PBE gives hexagonal lanthana an average volume per atom of 16.6 A^3/atom. In experiments on La2O3 (Ia-3), the volume is 18.62 Å³/atom (diffraction). PBE+D3(BJ) gives ZrTe2 [P63/mmc] an average volume per atom of 29.5 A^3/atom. PET-OMat-S (machine-learned potential) gives Fe3Co3PtNi5 [Pm] (-2.4% uniaxial strain along [001]) an average volume per atom of 11.4 A^3/atom. PBEsol predicts that Zr3Al3C5 [#194] (under biaxial strain of -1.5% in the (10-10) plane) has an average volume per atom of 11.8 A^3/atom.